Calculated properties

FeV6W (P4/mmm) by OFR2 => mean density of states in a window of roughly ±0.2 eV centred on EF 1.032 states/eV per atom
C6Cl4F8N2O6 (P-1) by r²SCAN => average high-frequency dielectric constant 2.261, isotropically averaged refractive index n(λ → ∞) 1.504
AsB4P2Sb (P3m1) by HSE (remark: doubtful: it includes the strain energy of another functional's geometry) => ΔHf -0.06 eV/atom
Fe3GeMn2 (P63/mmc) by PBEsol+DMFT => largest persistent d-electron local moment in the paramagnet 3.552 Bohr magnetons, largest unscreened (instantaneous) d-shell local moment 3.713 Bohr magnetons
Ba2CaRu3O9 (R-3m) by r²SCAN => mean density of states in a window of roughly ±0.4 eV centred on EF 0.584 states/eV per atom
MnO4Pd (P21/c) by SevenNet-l3i5 (machine-learned potential) => bulk modulus K 103 GPa
strontium titanium trioxide (R3c) by DD-RSH-CAM => calculated energy gap 4.46 eV; vs measured: SrTiO3 (Pm-3m): band gap = 3.2 eV (powder, photoelectrochemical photocurrent spectrum)
Fe6GaIr (R-3m) by r²SCAN => bulk modulus K 180 GPa
CdPb2SnTe4 (R3m) by LDA (VWN) => calculated minimum direct energy gap 0.533 eV
PbS3TeZn3 (R3m) by HSE (remark: doubtful: it includes the strain energy of another functional's geometry) => ΔHf -0.66 eV/atom
RuY (P63/mmc) by WC => volume per atom 22.5 Å³/atom
Cl6MnRb2 (Fm-3m), UUDD spin arrangement by HSE => maximum site-projected spin moment 3.251 Bohr magnetons
iron platinum (Amm2) by r²SCAN => D_calc 14.87 g/cm³, average distance from each atom to its closest neighbor 2.585 Å, unit-cell parameter a 4.367 Å, unit-cell parameter b 7.966 Å, c lattice constant 4.835 Å, average distance from the Fe site to its 12 nearest neighbors 2.707 Å; vs measured: FePt (tetraferroplatinum, tetragonal, P4/mmm): density = 15.16 g/cm³
Cs2HgNa2Sb2 (R-3m) by GGA-PBEsol => D_calc 4.124 g/cm³, average distance from each atom to its closest neighbor 3.148 Å, unit-cell parameter a 5.692 Å, c lattice constant 32.54 Å, average distance from the Na site to its 12 nearest neighbors 4.023 Å
Hf4S8Te2Zr (C2/m) by rev-vdW-DF2 => volume per atom 24.5 Å³/atom
Cl2FSn (I4/mmm), constrained to the PbCl2F lattice by HSE => average distance from each atom to its closest neighbor 2.296 Å, average distance from the Sn site to its 2 nearest neighbors 2.248 Å